Calculated properties

| compound | symmetry | system | theory | remark | computed band gap E<sub>g</sub> [eV] | experimental value |
|---|---|---|---|---|---|---|
| Al7P3As2Sb2 | R3m | on the lattice of Ga7P3As2Sb2 | HSE06 | - | 0.76 | - |
| SnGe<sub>5</sub>S<sub>2</sub>Te<sub>4</sub> | Cm | -1% uniaxial deformation along [100] | rev-vdW-DF2 | - | 0.45 | - |
| PbZn<sub>4</sub>S<sub>3</sub>Se<sub>2</sub> | C2/m | - | HSE06 | - | 0.66 | - |
| Hg3Cu | Pm-3m | - | PBEsol | - | 0.00 | - |
| Cs<sub>2</sub>GeCl<sub>5</sub>Br | I4mm | +1.6% strain along the [110] axis, no transverse cell relaxation | HISS | - | 3.87 | - |
| FeSi-type RuSi | - | +1.5% (001) biaxial strain | PBEsol | doubtful: the gap is so narrow that the bands may be crossed or inverted | 0.10 | unstrained RuSi (P213): band gap 0.31 eV (activated resistivity) |
| La2Ru2GeSi | P4mm | - | HSE06 | - | 0.00 | - |
| LaInC | P4/nmm | - | HSE06 | - | 0.00 | - |
| Mg<sub>2</sub>TiSnO<sub>6</sub> | R3 | - | r2SCAN+D3(BJ) | - | 3.75 | - |
| Cd<sub>2</sub>Hg<sub>2</sub>Se<sub>3</sub>S | C2 | - | HSE06 | - | 0.76 | - |
| WMo<sub>2</sub>S<sub>2</sub>Se<sub>4</sub> | Cm | -1.2% uniaxial deformation along [010] | mBJ | - | 1.16 | - |
| MgTl2SeSTe2 | P1 | - | HSE06 | - | 1.05 | - |
| CsKTiF6 | P312 | on the lattice of CsKZrF6 | r2SCAN+D3(BJ) | - | 5.54 | - |
| OsGe | P2<sub>1</sub>3 | - | HSE06 | - | 0.97 | - |
| Ca<sub>4</sub>PNBr<sub>2</sub> | P2/m | - | HSE06 | - | 2.19 | - |
| VO | P4/nmm | +2.25% [100]/[001] shear strain | HSE06 | - | 0.00 | - |
| SrCu<sub>2</sub>Sn<sub>2</sub> | C2/m | - | BLYP | - | 0.00 | - |
| Zr4NiCo | I422 | - | HISS+SOC | - | 0.00 | - |
| KBrCl<sub>2</sub> | R-3m | - | HSE06 | - | 3.78 | - |
| RbHS | I4mm | - | PBE0 | - | 4.62 | - |
| gamma-GaSe | - | +1.6% strain along the [11-20] axis, no transverse cell relaxation | PBE0 | - | 2.33 | unstrained GaSe (R3m): band gap 2.0 eV |
| Cd<sub>2</sub>Zn<sub>3</sub>SSe<sub>4</sub> | R3m | - | HISS | - | 2.25 | - |
| Ba<sub>3</sub>In<sub>4</sub>O<sub>9</sub> | R-3 | - | PBEsol | - | 1.68 | - |
| Ba<sub>2</sub>CoGe | Cm | - | BEEF-vdW | - | 0.00 | - |
| SrCuPtGa2 | I-4m2 | - | HSE06 | - | 0.00 | - |
| MgMoN<sub>2</sub> | P6<sub>3</sub>/mmc | under 12 GPa | GLLB-SC | - | 1.30 | - |
| Heusler NbRu<sub>2</sub>Ga | Fm-3m | in the unit cell of NbRu<sub>2</sub>Al | WC | - | 0.00 | - |
| Cs<sub>2</sub>CaO<sub>2</sub> | P-3m1 | - | PBEsol | - | 1.55 | - |
| Cs2NaTlF6 | Fm-3m | - | evGW@r2SCAN | - | 8.18 | - |
| HfSnO<sub>4</sub> | I4<sub>1</sub>/amd | - | DD-PBE0 | - | 4.85 | - |
| TiTaGe2As2 | P4mm | - | TM | - | 0.00 | - |
| ZnAlPS | R3m | +2% biaxial strain in the (10-10) plane, other dimensions held | HSE06 | - | 2.89 | - |